[r2SCAN meta-GGA] orthorhombic CdPb3S3Se [#47]: formation energy = -0.64 eV per atom
[HSEsol] tetragonal Ba2AgMg4Al3 [#115]: volume = 26.9 Å³ per atom
[MACE-MPA-0 (machine-learned potential)] cubic Cs2WBr6 [#225]: volume = 37.8 Å³ per atom; vs measured: volume = 34.34 Å³/atom (diffraction)
[GGA-PBEsol] cubic PdAl2 [#225], -1% biaxial strain in the (110) plane: density of states within about 0.2 eV of the Fermi level = 0.383 states/eV per atom, mean Fermi velocity = 10.57 10⁵ m/s, energy relative to the unstrained cell = 1.417 meV/atom, mean in-plane stress, positive in tension = -1.628 GPa
[GGA-PBEsol] Rb2CaSe2O8 [R-3m], -2.25% biaxial strain in the (0001) plane, other dimensions held: electron effective mass = 0.50 electron masses
[r2SCAN meta-GGA] orthorhombic Y2CrTeO8 [#65]: largest spin moment on one atom = 2.159 μB
[MACE-MPA-0 (machine-learned potential)] tetragonal Ta2Ir5RuAl4 [#139]: lowest optical phonon at the zone centre (negative if imaginary) = 77.13 cm⁻¹
[r²SCAN+D3(BJ)] hexagonal In2SeS [#187]: volume = 28.0 Å³ per atom